Simulation summary

crystal	space group	case	theory	remark	result	expt.
rock-salt SrS	Fm-3m	-1.5% biaxial strain in the (001) plane	SevenNet-0 (machine-learned potential)	-	volume 27.3 Å³/atom	unstrained SrS (Fm-3m): volume = 27.26 Å³/atom (diffraction)
B1 BaTe	-	-	MACE-MPA-0+D3(BJ) (machine-learned potential)	-	volume 42.7 Å³/atom	volume = 42.62 Å³/atom (diffraction)
antifluorite Na2S	Fm-3m, #225	at 8 GPa	GGA-PBEsol	-	lattice constant a 6.115 Å; density 2.267 g/cm³; mean distance to the nearest neighbour 2.648 Å; shortest distance from S to its first shell of neighbours 2.648 Å; longest distance from S to its first shell of neighbours 2.648 Å; change in volume -16.45 %	Na2S (C1, Fm-3m) at ambient pressure: density = 1.856 g/cm³; Na2S (antifluorite, Fm-3m) at ambient pressure: a = 6.526 Å
tetragonal Ni2Si2Zr	I4/mmm, #139	-	GGA-PBEsol	-	volume 13.4 Å³/atom	volume = 13.61 Å³/atom (diffraction)
GaBP2	P-4m2	-1.5% biaxial strain in the (001) plane	GGA-PBE	doubtful: the gap is so narrow that the bands may be crossed or inverted	calculated smallest direct gap 0.700 eV	-
zinc-blende ZnSe	F-43m	+1% uniaxial strain along [001]	rSCAN	-	calculated band gap 1.84 eV	unstrained ZnSe (F-43m): band gap = 2.7 eV (bulk)
BaCd2P2	P-3m1	-	WC	-	calculated smallest direct gap 0.792 eV	band gap = 1.46 eV (powder, photoluminescence)
zincblende BeTe	-	-	GGA-PBEsol	-	mean lattice thermal conductivity at 300 K 85.07 W/(m K); mean lattice thermal conductivity at 300 K with a single isotope of each element 172.4 W/(m K)	-